Computed values

Formula; Symmetry; Case; Functional; Result; measured
orthorhombic BOF; Pbca; -; r²SCAN+D4; magnetic moment 0.00 μ_B/atom; -
hexagonal LaThOF₅; P6̄m2; -; DFT (r2SCAN); V/N 13.3 Å^3/atom; -
RbSc(CO3)2; R-3m; no spin; DFT (r2SCAN); K0 51 GPa; -
BaGe; P212121; -; DFT (PBE); V/N 33.0 Å^3/atom; BaGe (Cmcm): volume 32.45 Å³/atom (diffraction)
half-Heusler LiMgAs; -; -; DD-r²SCANH with spin-orbit coupling; smallest vertical gap relative to the band gap Eg, both from DD-r2SCANH 0.69 eV; -
orthorhombic HfOsSi; Amm2; -; DFT (r2SCAN); "calculated density 14.10 g cm⁻³; decomposition energy (negative if stable) 12 meV per atom; E_coh 7.28 eV per atom; electronic density of states at the Fermi level N(EF) 0.31 per eV per atom"; -
orthorhombic NaClO₄; -; -; DFT (r2SCAN); "modulus of rigidity (G) 12.7 GPa; Young's modulus E 33 GPa"; -
Ruddlesden-Popper Ba₃Zr₂S₇; I4/mmm; -; hybrid DFT (HSE06); calculated band gap 1.24 eV; Ba3Zr2S7 (P42/mnm): band gap 1.28 eV (single crystal, 295 K, photoluminescence peak)
cubic Tl₂Pb₆Te₇; Fm3̄m; -; r²SCAN+rVV10; V/N 34.9 Å^3/atom; -
tetragonal Ag₂MoS₄; I4̄2m; -; DFT (PBE); magnetic moment 0.00 μ_B/atom; -
tetragonal Pt₂CdZnGa₂; P4/nmm; -; DFT (r2SCAN); "modulus of rigidity (G) 15 GPa; Young's modulus E 44 GPa"; -
trigonal GeSb₂O₆; P312; -; r²SCAN+rVV10; "calculated density 6.21 g cm⁻³; decomposition energy (negative if stable) 100 meV per atom; E_coh 4.55 eV per atom"; -
tetragonal FeMoO(PO₄); P4₁22; -; r²SCAN+U; ΔHf -2.15 eV per atom; -
monoclinic TlAg₅Te₃; P2₁/m; -; DFT (PBE); ΔHf -0.08 eV per atom; -
hexagonal Gd₂PtSb₂; P6₃mc; -; DFT (r2SCAN); V/N 26.0 Å^3/atom; -
cubic Cs₂BiNpO₆; Fm3̄m; -; DFT (r2SCAN); "calculated density 7.71 g cm⁻³; decomposition energy (negative if stable) 68 meV per atom; E_coh 4.66 eV per atom"; -
monoclinic Li₂NiTcO₄; P2/c; -; r²SCAN+U; ΔHf -1.85 eV per atom; -
L21 Cu₂MnAl; -; -; DFT (r2SCAN); ΔHf -0.23 eV per atom; -
orthorhombic NaYCu₂O₄; Cmmm; -; r²SCAN+rVV10; "modulus of rigidity (G) 68 GPa; Young's modulus E 172 GPa"; -
orthorhombic ZnCo₄Fe₃O₈; Pmm2; -; DFT (r2SCAN); V/N 11.5 Å^3/atom; -
rhombohedral Li₆Pt₂Sn; R3̄m; -; DFT (r2SCAN); ΔHf -0.53 eV per atom; -
Zr2Mn3Fe; C2; -; DFT (r2SCAN); V/N 15.9 Å^3/atom; -
orthorhombic LiSiB; Pnma; -; hybrid DFT (HSE06); "calculated direct band gap 0.26 eV; calculated density 2.38 g cm⁻³; decomposition energy (negative if stable) 132 meV per atom"; -
Cu2V4O11; P-1; -; DFT (r2SCAN); "largest atomic magnetic moment 0.28 μB; net magnetization 0.00 T; unsigned degree of spin polarisation at EF 100 %; energy advantage of parallel spin alignment over the best alternative arrangement -183 meV per magnetic atom"; -